DFT results

TaNO (C2/m) by MACE-MPA-0+D3(BJ) (machine-learned potential) -> volume 13.7 Å³/atom; vs measured: volume 13.51 Å³/atom (diffraction)
TiGeSi (F222) by SevenNet-l3i5 (machine-learned potential) -> volume 15.0 Å³/atom
orthorhombic tridymite (SiO2) (C2221) by non-SCC DFTB (tight binding) -> volume 13.9 Å³/atom; vs measured: volume 15.08 Å³/atom (diffraction)
MoSTe (R3m) by SevenNet-l3i5+D3(BJ) (machine-learned potential) -> volume 20.3 Å³/atom
Fe4Ni (C2/m) by MACE-MPA-0 (machine-learned potential) -> volume 11.8 Å³/atom
zircon DyVO4 by DFT-PBEsol -> volume 13.2 Å³/atom; vs measured: volume 13.42 Å³/atom (diffraction)
BaSrZr2O6 (Pmm2) by SevenNet-0 (machine-learned potential) -> volume 15.1 Å³/atom
purple plague (AuAl2) (Fm-3m) by DFT-PBEsol -> volume 18.0 Å³/atom; vs measured: volume 18.00 Å³/atom (diffraction)
Hf2Zr3AlN6 (C2) by SevenNet-0 (machine-learned potential) -> volume 11.7 Å³/atom
Nb2W2S3Se4Te (Cm) by r2SCAN+D3(BJ) -> volume 21.0 Å³/atom
Sn2GeC (P-4m2) by PET-OMAD-S (machine-learned potential) -> volume 21.6 Å³/atom
BiS2 (C2/m) by SevenNet-0 (machine-learned potential) -> volume 24.8 Å³/atom